MgTiV4O9 (P-3) by HSE06 hybrid DFT → energy of formation -2.85 eV per atom
RuPb2O6 (P42/mnm, No. 136) by r2SCAN meta-GGA → energy of formation -1.04 eV per atom
Au3VTe4 (P-43m) by r2SCAN+rVV10 → energy of formation -0.14 eV per atom
Sn2Rh2Na (P4/mbm, No. 127) by r2SCAN meta-GGA → energy of formation -0.44 eV per atom
La2TiO5 (Pnma) by r2SCAN+U → energy of formation -3.72 eV per atom
YBO3 (R-3c, No. 167) by HSE06 hybrid DFT → energy of formation -3.24 eV per atom
NiBi2O4 (P4/ncc, No. 130) by r2SCAN meta-GGA → energy of formation -1.24 eV per atom
PtNiO3 (P21/c, No. 14) by r2SCAN+U → energy of formation -0.91 eV per atom
Be2CdMgTe4 (I-42m, No. 121) by r2SCAN meta-GGA → energy of formation -0.58 eV per atom
CaB2C2 (I4/mcm) by HSEsol → energy of formation -0.37 eV per atom
LiMg10O10HF2 (R-3m, No. 166) by r2SCAN+rVV10 → energy of formation -2.97 eV per atom
Zn4TiW3O12 (Cm) by r2SCAN meta-GGA → energy of formation -2.10 eV per atom
Tl3InZr2O10 (P-1) by r2SCAN meta-GGA → energy of formation -1.93 eV per atom
Sn2HfO6 (Pmmm, No. 47) by r2SCAN meta-GGA → energy of formation -2.50 eV per atom
HfTa2ZnC2 (P63/mmc) by r2SCAN meta-GGA → energy of formation -0.64 eV per atom
BaW2O6 (C2/m) by r2SCAN+U → energy of formation -2.47 eV per atom
Ti2ZrN3 (P3112, No. 151) by r2SCAN meta-GGA → energy of formation -1.88 eV per atom
Ni31B30 (C2/m, No. 12) by r2SCAN meta-GGA → energy of formation -0.18 eV per atom
Al3CaC2N (P63/mmc, No. 194) by r2SCAN meta-GGA → energy of formation -0.63 eV per atom
WTa2InSe6 (P-6, No. 174) by r2SCAN meta-GGA → energy of formation -0.76 eV per atom
beta-MgSO4 by r2SCAN meta-GGA → energy of formation -2.12 eV per atom [measured: formation enthalpy = -1290 kJ/mol (powder, 298.15 K, HCl solution calorimetry by Ko and Daut)]
Zn2CuPt (I4/mmm, No. 139) by r2SCAN+rVV10 → energy of formation -0.40 eV per atom
Ti11Ta7Sn9C12 (P31m) by r2SCAN meta-GGA → energy of formation -0.71 eV per atom
Sc2Hf3C2N3 (I4/mmm) by r2SCAN meta-GGA → energy of formation -1.71 eV per atom
In2S3 (Ia-3) by r2SCAN+rVV10 → energy of formation -0.73 eV per atom [measured: In2S3 (I41/amd): formation enthalpy = -356 kJ/mol, or -0.738 eV/atom]
CdLa2BaSe5 (I4/mcm, No. 140) by r2SCAN+rVV10 → energy of formation -1.97 eV per atom
LiCuAl2S4 (P-4m2) by HSE06 hybrid DFT → energy of formation -1.19 eV per atom
W7Cs16O29 (P1, No. 1) by r2SCAN meta-GGA → energy of formation -2.30 eV per atom
IrSnBr5 (P21, No. 4) by r2SCAN meta-GGA → energy of formation -0.60 eV per atom
HfMn2O6 (P-31m, No. 162) by r2SCAN meta-GGA → energy of formation -2.61 eV per atom
Ga2AgLiO4 (P63/mmc, No. 194) by r2SCAN meta-GGA → energy of formation -1.80 eV per atom
Y2Si3 (Amm2, No. 38) by r2SCAN+rVV10 → energy of formation -0.67 eV per atom